At the DFT-PBEsol level, BeZnTe2 (P3m1) shows a calculated smallest direct gap of 1.836 eV.
According to DFT (LDA), the orthorhombic BaSn₂Te₃(110) surface (No. 26) (d_slab = 4.1 Å) has a calculated smallest direct gap of 1.314 eV.
At the DFT-HSE06 level, Y2Ti2O5S2 (I4/mmm) shows a calculated smallest direct gap of 1.977 eV. Experiment gives it a band gap of 1.9 eV (Ruddlesden-Popper type layered perovskite, tetragonal, powder, UV-vis diffuse reflectance spectroscopy).
At the DFT-HSE06 level, the cubic Mg₈SiSn₃(111) surface (No. 221) (d_slab = 11.5 Å) shows a calculated smallest direct gap of 0.644 eV.